Crystal	Symmetry	System	Functional	Remark	Result	experimental value
ordered GaP₀.₇₅As₀.₂₅	P4̄m2	in the unit cell of In₄P₃As	SevenNet-l3i5 (machine-learned potential)	without LO-TO splitting	ω_max(Γ) 266 cm^-1	-
hexagonal diamond Si	P63/mmc	-	HSE06@PBE	-	calculated VBM–CBM gap 0.97 eV	band gap = 1.2 eV (4-layer polytype, optical transmission)
GaAlO3	R3c	at 5 GPa	rev-vdW-DF2	-	m_h* (harmonic average over directions) 1.516 m0	-
NbAs	I41md	-1.5% uniaxial strain along [100]	PBEsol	-	volume per atom 17.1 Å³ per atom	unstrained NbAs (I41md): volume = 17.39 Å³/atom (diffraction)